Relaxed structures from a DFT study of K on Ca's site in CaF2 (Fm-3m)

They can include metastable forms and reference structures, such as a clean host or a free molecule. Learned potentials proposed many of the starting structures, and made any amorphous part.

A periodic cell (Ca19F40K, charge -1), relaxed in r2SCAN:
60
Lattice="-2.7192 5.4383 8.1575 8.1575 5.4383 2.7192 -8.1575 5.4383 -2.7192" pbc="T T T"
F -6.685 6.905 -1.241
K 0.001 0 0.001
Ca -2.719 2.715 -0.009
Ca -5.44 5.44 0
Ca 0.001 5.439 0.001
Ca -2.719 8.163 -0.009
F -4.085 4.076 1.34
F -1.364 4.1 1.335
F -4.084 6.803 1.34
F -1.365 6.778 1.335
F 1.335 4.1 1.366
F 4.035 4.089 1.373
F -6.801 6.792 1.411
F 1.334 6.778 1.367
F 4.036 6.789 1.373
F -4.128 9.525 1.355
F -1.476 9.412 1.472
F 1.473 9.413 1.479
Ca -0.009 2.714 2.721
Ca -2.717 5.439 2.69
Ca 2.691 5.44 2.719
Ca -5.437 8.159 2.72
Ca -0.007 8.163 2.72
Ca -2.717 10.877 2.717
F -1.371 4.089 4.036
F -4.073 6.792 4.03
F -1.372 6.79 4.036
F -9.398 9.412 3.968
F 1.34 4.075 4.086
F 1.34 6.803 4.086
F 4.03 6.792 4.075
F -6.748 9.525 4.084
F -4.057 9.514 4.073
F -1.346 9.527 4.123
F 1.356 9.524 4.129
F -4.058 12.24 4.073
F -1.346 12.228 4.124
F 6.681 6.904 4.191
Ca 0.001 5.44 5.442
Ca -2.708 8.154 5.44
Ca 2.72 8.159 5.439
Ca -5.409 10.877 5.441
Ca -2.71 13.602 5.438
Ca -0.001 10.877 5.467
F -4.189 6.904 6.68
F -1.241 6.903 6.687
F 4.085 9.525 6.749
F 1.411 6.792 6.803
F -6.753 9.527 6.786
F -4.051 9.539 6.792
F -1.352 9.539 6.825
F 1.367 9.515 6.819
F -6.753 12.228 6.785
F -4.051 12.217 6.792
F -1.352 12.216 6.825
F 1.367 12.241 6.819
Ca 0.002 8.152 8.166
Ca 2.723 10.877 8.159
Ca 0.002 13.602 8.168
F 3.968 9.413 9.399

A periodic cell (Ca38F78K, charge -1), relaxed in r2SCAN:
117
Lattice="-8.1575 5.4383 8.1575 -8.1575 -8.1575 5.4383 8.1575 5.4383 8.1575" pbc="T T T"
K 0 0 0
F -1.473 -1.471 1.468
Ca -2.716 0.001 2.715
F -4.078 -4.079 4.075
F -4.081 -1.359 4.083
F -1.357 -1.357 4.113
F -4.079 1.362 4.077
F -1.356 1.354 4.122
F 1.358 1.355 4.12
Ca -5.44 -5.443 5.439
Ca -2.72 -2.717 5.433
Ca -5.437 0.006 5.438
Ca -2.717 2.717 5.44
Ca 2.719 2.716 5.441
Ca 0.002 -0.001 5.45
F -6.685 3.971 6.689
F -4.077 -4.075 6.798
F -6.799 -4.045 6.794
F -6.792 -1.36 6.798
F -4.078 -1.359 6.796
F -1.366 -1.359 6.798
F -6.799 1.324 6.799
F -4.077 1.356 6.798
F -1.361 1.36 6.817
F 1.362 1.361 6.818
F -4.036 4.079 6.801
F -1.345 4.073 6.798
F 1.347 4.074 6.797
F 4.036 4.081 6.802
F -6.686 -6.691 6.91
Ca -8.158 -5.447 8.152
Ca -5.437 -2.725 8.156
Ca -8.157 -0.012 8.157
Ca -2.72 -0.001 8.163
Ca -5.441 2.724 8.16
Ca 0.001 2.714 8.166
Ca -2.706 5.438 8.157
Ca 2.707 5.439 8.158
F -9.518 -4.085 9.517
F -6.796 -4.086 9.518
F -4.08 -4.08 9.516
F -9.519 -1.38 9.519
F -6.795 -1.38 9.517
F -4.082 -1.36 9.514
F -1.358 -1.362 9.482
F -9.514 1.317 9.513
F -6.802 1.317 9.515
F -4.077 1.359 9.518
F -1.361 1.36 9.524
F 1.363 1.361 9.521
F -4.038 4.083 9.517
F -1.345 4.079 9.521
F 1.345 4.08 9.523
F 4.038 4.083 9.515
F -6.687 3.968 9.625
Ca -8.156 -2.729 10.872
Ca -2.717 -2.72 10.881
Ca -10.875 -0.003 10.875
Ca -5.439 -0.002 10.874
Ca 0.002 -0.006 10.884
Ca -8.159 2.725 10.869
Ca -2.717 2.721 10.879
Ca 2.718 2.723 10.878
Ca -5.44 5.439 10.872
Ca 0 5.448 10.881
F -1.47 -1.249 12.128
F -12.195 -1.364 12.238
F -9.502 -1.361 12.23
F -6.812 -1.36 12.232
F -4.12 -1.364 12.236
F -9.52 1.358 12.232
F -6.796 1.359 12.229
F -4.08 1.361 12.235
F -1.355 1.402 12.238
F 1.357 1.403 12.24
F -4.075 4.079 12.239
F -1.362 4.099 12.236
F 1.362 4.1 12.234
F -4.077 6.8 12.237
F -1.361 6.805 12.235
F 1.361 6.805 12.236
F -6.799 4.081 12.271
Ca -8.158 0.005 13.587
Ca -2.717 -0.004 13.593
Ca -5.437 2.72 13.591
Ca 0 2.731 13.596
Ca -2.72 5.444 13.597
Ca 0.001 8.166 13.601
F -1.471 9.411 14.842
F -9.519 1.359 14.935
F -6.796 1.359 14.936
F -12.194 -1.361 14.951
F -9.504 -1.354 14.956
F -6.812 -1.353 14.955
F -4.121 -1.36 14.952
F -4.08 1.363 14.955
F -1.358 1.395 14.954
F -6.792 4.078 14.955
F -4.079 4.078 14.957
F -1.364 4.079 14.954
F -4.08 6.794 14.955
F -1.357 6.764 14.959
F -1.472 -1.252 15.064
Ca -10.876 0.003 16.312
Ca -5.44 0.003 16.313
Ca -8.158 2.721 16.303
Ca -2.719 2.713 16.314
Ca -5.437 5.437 16.32
Ca -2.717 8.162 16.314
F -9.515 1.365 17.633
F -6.801 1.365 17.631
F -6.8 4.076 17.64
F -4.078 1.357 17.676
F -4.076 4.078 17.67
F -4.08 6.798 17.678
Ca -5.441 2.718 19.038
F -6.684 4.19 20.285

A periodic cell (Ca19F40K, charge -1), relaxed in HSE06:
60
Lattice="-2.7192 5.4383 8.1575 8.1575 5.4383 2.7192 -8.1575 5.4383 -2.7192" pbc="T T T"
F -6.685 6.905 -1.241
K 0.001 0 0.001
Ca -2.719 2.715 -0.009
Ca -5.44 5.44 0
Ca 0.001 5.439 0.001
Ca -2.719 8.163 -0.009
F -4.085 4.076 1.34
F -1.364 4.1 1.335
F -4.084 6.803 1.34
F -1.365 6.778 1.335
F 1.335 4.1 1.366
F 4.035 4.089 1.373
F -6.801 6.792 1.411
F 1.334 6.778 1.367
F 4.036 6.789 1.373
F -4.128 9.525 1.355
F -1.476 9.412 1.472
F 1.473 9.413 1.479
Ca -0.009 2.714 2.721
Ca -2.717 5.439 2.69
Ca 2.691 5.44 2.719
Ca -5.437 8.159 2.72
Ca -0.007 8.163 2.72
Ca -2.717 10.877 2.717
F -1.371 4.089 4.036
F -4.073 6.792 4.03
F -1.372 6.79 4.036
F -9.398 9.412 3.968
F 1.34 4.075 4.086
F 1.34 6.803 4.086
F 4.03 6.792 4.075
F -6.748 9.525 4.084
F -4.057 9.514 4.073
F -1.346 9.527 4.123
F 1.356 9.524 4.129
F -4.058 12.24 4.073
F -1.346 12.228 4.124
F 6.681 6.904 4.191
Ca 0.001 5.44 5.442
Ca -2.708 8.154 5.44
Ca 2.72 8.159 5.439
Ca -5.409 10.877 5.441
Ca -2.71 13.602 5.438
Ca -0.001 10.877 5.467
F -4.189 6.904 6.68
F -1.241 6.903 6.687
F 4.085 9.525 6.749
F 1.411 6.792 6.803
F -6.753 9.527 6.786
F -4.051 9.539 6.792
F -1.352 9.539 6.825
F 1.367 9.515 6.819
F -6.753 12.228 6.785
F -4.051 12.217 6.792
F -1.352 12.216 6.825
F 1.367 12.241 6.819
Ca 0.002 8.152 8.166
Ca 2.723 10.877 8.159
Ca 0.002 13.602 8.168
F 3.968 9.413 9.399

A periodic cell (Ca19F40K, net moment 1 μB), relaxed in HSE06:
60
Lattice="-2.7192 5.4383 8.1575 8.1575 5.4383 2.7192 -8.1575 5.4383 -2.7192" pbc="T T T"
F -6.79 6.8 -0.867
Ca -2.692 2.665 -0.038
Ca -5.278 5.246 -0.004
Ca -0.019 5.447 0.002
Ca -2.739 8.163 -0.004
K -0.012 10.838 0.023
F -6.784 6.817 1.05
F -1.408 4.156 1.331
F -4.124 9.531 1.348
F -4.028 4.014 1.358
F 1.309 4.001 1.352
F 4.03 4.08 1.369
F 1.326 6.738 1.365
F -4.132 6.775 1.352
F -1.385 6.796 1.359
F -1.479 9.409 1.476
F 1.519 9.379 1.464
Ca -0.187 2.893 2.739
Ca 2.682 5.429 2.704
Ca -2.746 5.492 2.721
Ca -5.376 8.244 2.735
Ca -0.002 8.158 2.721
Ca -2.694 10.894 2.709
F -4.082 6.836 4.045
F 4.045 6.769 4.03
F -9.396 9.409 3.973
F 1.305 4.062 4.1
F -1.435 4.161 4.076
F -1.364 6.817 4.094
F 1.35 6.809 4.088
F -6.734 9.538 4.091
F -4.034 9.539 4.075
F -1.342 9.532 4.119
F 1.392 9.571 4.135
F -4.029 12.249 4.064
F -1.298 12.277 4.14
F 6.707 6.937 4.191
Ca 2.742 8.142 5.436
Ca -5.39 10.883 5.431
Ca 0.001 5.468 5.479
Ca -2.699 8.149 5.467
Ca -0.062 10.828 5.47
Ca -2.734 13.612 5.46
F 1.361 12.251 6.572
F -4.168 6.873 6.68
F 4.061 9.541 6.748
F 1.43 6.814 6.807
F -1.231 6.903 6.821
F -6.699 9.466 6.761
F -4.036 9.53 6.794
F -1.347 9.536 6.827
F 1.355 9.527 6.811
F -6.852 12.189 6.779
F -4.098 12.216 6.807
F -1.377 12.198 6.823
Ca 0.065 8.208 8.139
Ca 2.73 10.877 8.131
Ca 0.002 13.569 8.114
F 3.95 9.413 9.406
F 1.313 12.201 9.433

A periodic cell (Ca19F40K, charge -1), relaxed in DD-RSH-CAM:
60
Lattice="-2.7192 5.4383 8.1575 8.1575 5.4383 2.7192 -8.1575 5.4383 -2.7192" pbc="T T T"
F -6.677 6.912 -1.233
K 0 0.001 0.001
Ca -2.719 2.715 -0.008
Ca -5.437 5.438 -0.001
Ca 0.002 5.439 0
Ca -2.719 8.163 -0.008
F -4.083 4.077 1.341
F -1.367 4.105 1.334
F -4.083 6.801 1.34
F -1.367 6.774 1.334
F 1.334 4.105 1.368
F 4.033 4.087 1.373
F -6.798 6.792 1.411
F 1.335 6.774 1.369
F 4.032 6.792 1.373
F -4.129 9.524 1.359
F -1.485 9.405 1.48
F 1.48 9.404 1.486
Ca -0.007 2.717 2.72
Ca -2.718 5.44 2.695
Ca 2.694 5.438 2.719
Ca -5.437 8.158 2.72
Ca -0.009 8.163 2.72
Ca -2.717 10.878 2.721
F -1.372 4.086 4.032
F -4.077 6.792 4.027
F -1.371 6.792 4.032
F -9.39 9.404 3.96
F 1.342 4.077 4.086
F 1.341 6.801 4.085
F 4.028 6.792 4.077
F -6.745 9.525 4.081
F -4.059 9.515 4.073
F -1.346 9.526 4.128
F 1.358 9.523 4.131
F -4.058 12.24 4.074
F -1.345 12.23 4.127
F 6.673 6.913 4.2
Ca -0.002 5.438 5.438
Ca -2.711 8.153 5.437
Ca 2.721 8.158 5.439
Ca -5.41 10.877 5.439
Ca -2.708 13.6 5.439
Ca 0.001 10.879 5.466
F -4.198 6.913 6.673
F -1.232 6.913 6.679
F 4.081 9.523 6.747
F 1.411 6.793 6.8
F -6.749 9.525 6.785
F -4.052 9.543 6.791
F -1.351 9.541 6.823
F 1.367 9.514 6.818
F -6.749 12.229 6.785
F -4.053 12.212 6.791
F -1.351 12.211 6.825
F 1.367 12.24 6.818
Ca 0.002 8.155 8.168
Ca 2.719 10.879 8.16
Ca 0.001 13.6 8.166
F 3.96 9.404 9.391

A periodic cell (Ca19F40K, net moment 1 μB), relaxed in DD-RSH-CAM:
60
Lattice="-2.7192 5.4383 8.1575 8.1575 5.4383 2.7192 -8.1575 5.4383 -2.7192" pbc="T T T"
F -4.144 6.758 -1.381
F -6.806 6.785 -0.847
Ca -2.697 2.673 -0.037
Ca -5.28 5.246 0.002
Ca -0.021 5.446 0
Ca -2.735 8.158 -0.001
K -0.02 10.829 0.012
F -6.784 6.817 1.019
F -1.401 4.155 1.334
F -4.13 9.524 1.344
F -4.027 4.013 1.361
F 1.315 3.991 1.352
F 4.031 4.08 1.368
F 1.326 6.73 1.366
F -4.13 6.773 1.353
F -1.384 6.792 1.358
F -1.483 9.41 1.477
F 1.518 9.377 1.466
Ca -0.186 2.889 2.744
Ca 2.687 5.433 2.704
Ca -2.74 5.488 2.723
Ca -5.375 8.243 2.744
Ca -0.005 8.153 2.717
Ca -2.7 10.891 2.708
F -4.08 6.835 4.04
F 4.044 6.768 4.034
F -9.392 9.407 3.973
F 1.305 4.066 4.103
F -1.433 4.161 4.077
F -1.362 6.82 4.091
F 1.348 6.807 4.089
F -6.733 9.541 4.091
F -4.034 9.542 4.074
F -1.341 9.536 4.117
F 1.393 9.568 4.138
F -4.029 12.249 4.067
F -1.303 12.278 4.145
F 6.703 6.936 4.193
Ca 2.746 8.143 5.432
Ca -5.394 10.877 5.435
Ca -0.001 5.469 5.48
Ca -2.701 8.154 5.461
Ca -0.061 10.832 5.469
Ca -2.733 13.613 5.463
F 1.359 12.254 6.59
F -4.168 6.878 6.68
F 4.061 9.541 6.749
F 1.436 6.819 6.806
F -1.231 6.907 6.814
F -6.699 9.47 6.767
F -4.032 9.529 6.794
F -1.343 9.54 6.823
F 1.362 9.537 6.809
F -4.102 12.213 6.803
F -1.375 12.199 6.825
Ca 0.073 8.219 8.119
Ca 2.735 10.884 8.131
Ca 0.005 13.57 8.119
F 3.944 9.409 9.402
F 1.314 12.2 9.436

A periodic cell (Ca19F40K, charge +1, net moment 2 μB), relaxed in HSE06 with forces of up to 0.12 eV/Å left:
60
Lattice="-2.7192 5.4383 8.1575 8.1575 5.4383 2.7192 -8.1575 5.4383 -2.7192" pbc="T T T"
F -6.844 6.754 -0.776
Ca -2.811 8.072 -0.077
Ca -2.705 2.684 -0.038
Ca -5.302 5.225 0.002
K 0.005 10.84 0.071
F -6.796 6.8 1.138
F 1.29 3.941 1.242
F 4.019 4.035 1.34
F -1.407 4.207 1.332
F 1.37 6.644 1.343
F -4.13 6.773 1.336
F -1.355 6.899 1.322
F -3.996 9.544 1.327
F -4.038 4.037 1.392
F 1.518 9.318 1.464
F -1.359 9.513 1.864
Ca -0.19 2.904 2.729
Ca 2.73 5.381 2.682
Ca -2.729 5.513 2.726
Ca 0.168 7.979 2.722
Ca -5.336 8.262 2.721
Ca -2.844 11.086 2.727
F -1.329 9.551 3.791
F -4.082 6.842 4.046
F 4.003 6.818 4.026
F -9.391 9.417 3.998
F 1.356 4.041 4.051
F -1.415 4.176 4.088
F 1.398 6.733 4.108
F -1.332 6.86 4.096
F -6.709 9.539 4.061
F 1.341 9.52 4.129
F -3.987 9.576 4.08
F -4.092 12.319 4.101
F -1.35 12.274 4.144
F 6.679 6.955 4.189
Ca -5.417 10.872 5.423
Ca 0.005 10.916 5.45
Ca 0.006 5.45 5.493
Ca -2.763 8.078 5.487
Ca 2.717 8.189 5.464
Ca -2.741 13.647 5.505
F -1.354 9.539 6.582
F 1.39 12.283 6.591
F -4.171 6.841 6.714
F 1.406 6.828 6.797
F -1.271 6.885 6.823
F -6.708 9.469 6.762
F -4.051 9.503 6.792
F 1.353 9.575 6.801
F 4.077 9.568 6.8
F -6.91 12.174 6.755
F -4.123 12.193 6.788
F -1.357 12.204 6.817
Ca 0.048 8.213 8.059
Ca -2.739 10.874 8.101
Ca 0.035 13.567 8.102
Ca 2.736 10.865 8.167
F 1.327 12.192 9.442
F 3.947 9.404 9.535

A periodic cell (Ca19F40K, charge +1, net moment 2 μB), relaxed in DD-RSH-CAM:
60
Lattice="-2.7192 5.4383 8.1575 8.1575 5.4383 2.7192 -8.1575 5.4383 -2.7192" pbc="T T T"
F -6.84 6.75 -0.787
Ca -2.885 8.03 -0.15
Ca -2.691 2.677 -0.035
Ca -5.315 5.199 0.019
F -6.832 6.767 1.068
F 1.302 3.951 1.294
F 4.007 4.043 1.34
F -1.394 4.223 1.35
F -4.157 6.74 1.317
F -4.022 4.008 1.389
F 1.334 6.67 1.401
F -1.418 7.043 1.386
F -3.939 9.491 1.364
F -1.392 9.491 1.357
F 1.441 9.346 1.469
Ca -0.181 2.902 2.743
Ca 2.737 5.394 2.709
Ca -2.736 5.508 2.736
Ca -5.356 8.232 2.735
Ca 0.155 8.03 2.834
Ca -2.793 11.043 2.825
F -1.335 9.543 3.898
F -4.061 6.862 4.025
F -9.377 9.418 3.992
F 1.382 4.032 4.07
F -1.406 4.167 4.087
F 1.42 6.741 4.13
F -1.317 6.809 4.087
F 4.053 6.769 4.076
F -6.726 9.519 4.08
F -4.045 9.584 4.08
F -4.068 12.305 4.136
F 6.708 6.889 4.195
F 1.391 9.505 4.151
F -1.354 12.305 4.157
Ca -2.708 8.168 5.421
Ca -5.437 10.85 5.439
Ca -0.054 10.861 5.426
Ca 0.033 5.44 5.483
Ca 2.755 8.168 5.484
Ca -2.737 13.652 5.511
F 1.364 12.253 6.596
F -4.16 6.893 6.664
F -1.214 6.941 6.742
F -1.357 9.565 6.718
F -6.947 12.149 6.737
F 1.431 6.819 6.808
F -6.738 9.442 6.779
F -4.051 9.525 6.799
F 1.362 9.561 6.793
F 4.08 9.573 6.808
F -4.146 12.188 6.818
F -1.387 12.213 6.834
Ca 0.052 8.24 8.048
K -2.633 5.504 8.087
Ca -2.734 10.883 8.133
Ca 2.734 10.899 8.14
Ca 0.013 13.549 8.118
F 3.933 9.416 9.524
F 1.323 12.182 9.467
